Ta<sub>4</sub>W<sub>2</sub>TiAl (space group P4/mmm), SL with (m, n) = (2, 2) / MS-B86bl / volume: 16.9 Å3/atom
LaCoIn<sub>2</sub>Bi (space group P4/mmm) / LDA / volume: 24.1 Å3/atom
Hf2CoNi (space group P21/m) / MACE-MPA-0 (machine-learned potential) / volume: 16.1 Å3/atom
TaTiW<sub>2</sub> (space group Pmmm), SL with (m, n) = (3, 3) / EAM (force field) / volume: 16.7 Å3/atom
TaSi<sub>2</sub> (space group I4/mmm) / PBEsol / volume: 14.4 Å3/atom; vs measured: TaSi2 (P6422): volume = 14.47 Å³/atom (diffraction)
Co<sub>3</sub>Pt (space group Pmmn) / PBEsol / volume: 11.7 Å3/atom
Ba<sub>2</sub>Zn (space group I4/mmm) / PET-OMAD-S (machine-learned potential) / volume: 40.2 Å3/atom
Ta<sub>2</sub>Ti<sub>2</sub>WRu<sub>3</sub> (space group P4mm), SL with (m, n) = (2, 2) / r²SCAN / volume: 15.4 Å3/atom
ordered CaMo<sub>0.5</sub>W<sub>0.5</sub>O<sub>4</sub> (space group P2/c), SL with (m, n) = (2, 2) / r²SCAN / volume: 13.1 Å3/atom
3R-NbS2 (space group R3m) / rVV10 / volume: 20.0 Å3/atom
TaMoC<sub>2</sub> (space group P-6m2), SL with (m, n) = (3, 3) / r²SCAN / volume: 10.9 Å3/atom
LaAlSe<sub>2</sub> (space group Pm) / vdW-DF-C09 / volume: 24.3 Å3/atom
Sc<sub>2</sub>AsBi (space group R-3m) / r²SCAN / volume: 23.7 Å3/atom
Ba<sub>3</sub>PtPd<sub>8</sub> (space group R-3m) / PBEsol / volume: 19.6 Å3/atom
Ga<sub>2</sub>S<sub>2</sub>Te (space group I4<sub>1</sub>md) / PET-OMat-S (machine-learned potential) / volume: 27.0 Å3/atom
MnCo<sub>2</sub>Sn (space group P4/mmm) / r²SCAN / volume: 13.3 Å3/atom; vs measured: MnCo2Sn (Fm-3m): volume = 13.57 Å³/atom (diffraction)
BaSrOTe (space group Pma2), SL with (m, n) = (2, 2) / GAM / volume: 31.6 Å3/atom
MnFeCo<sub>6</sub>Ga<sub>4</sub> (space group Cmmm), SL with (m, n) = (1, 1) / PBEsol / volume: 11.5 Å3/atom
ordered Hf<sub>0.5</sub>Zr<sub>0.5</sub>SeTe (space group P-3m1), SL with (m, n) = (2, 2) / BEEF-vdW / volume: 30.2 Å3/atom
Sc8FeRuCo2 (space group P21212), 2 + 2 superlattice / PBEsol / volume: 18.2 Å3/atom
ordered Ga<sub>0.5</sub>Al<sub>0.25</sub>In<sub>0.25</sub>Se<sub>0.5</sub>S<sub>0.5</sub> (space group P3m1), SL with (m, n) = (2, 2) / HSE06+D3 / volume: 24.8 Å3/atom
Ni2BC (space group Amm2), 1 + 1 superlattice / r²SCAN / volume: 8.0 Å3/atom
ordered SnSe<sub>0.5</sub>S<sub>0.5</sub> (space group P-1), SL with (m, n) = (4, 4) / r2SCAN+rVV10 / volume: 25.6 Å3/atom
GdAl<sub>2</sub> (space group Fd-3m) / MS1 / volume: 20.4 Å3/atom
TiNbPt<sub>2</sub>Si<sub>2</sub> (space group Pmc2<sub>1</sub>), SL with (m, n) = (1, 1) / r²SCAN / volume: 15.0 Å3/atom
BaNiRuGe<sub>2</sub> (space group I-4m2) / PBEsol / volume: 20.1 Å3/atom
Cu<sub>3</sub>FeSe<sub>4</sub> (space group P-43m) / HISS / volume: 21.8 Å3/atom
ZrTiTe2 (space group P-6m2), 1 + 1 superlattice / PET-MAD-S 1.6 (machine-learned potential) / volume: 22.9 Å3/atom
ordered Sn<sub>0.5</sub>Si<sub>0.5</sub>O<sub>2</sub> (space group I-4m2) / r²SCAN / volume: 11.1 Å3/atom
ordered In<sub>0.5</sub>Ga<sub>0.5</sub>P<sub>0.5</sub>As<sub>0.25</sub>Sb<sub>0.25</sub> (space group P-4), SL with (m, n) = (2, 2) / PBEsol / volume: 25.3 Å3/atom
Mg3Cd3S2Te4 (space group Cm) / PBEsol / volume: 29.7 Å3/atom
GeAsSe (space group C2/m) / rev-vdW-DF2 / volume: 24.9 Å3/atom; vs measured: GeAsSe (Pnna): volume = 24.94 Å³/atom (diffraction)